Computed values

hcp Co (P63/mmc), (0001) surface, 10.1 Å film by WC -> calculated band-gap energy 0.00 eV; vs expt.: bulk Co (P63/mmc): band gap = 0 eV (a metal, no gap)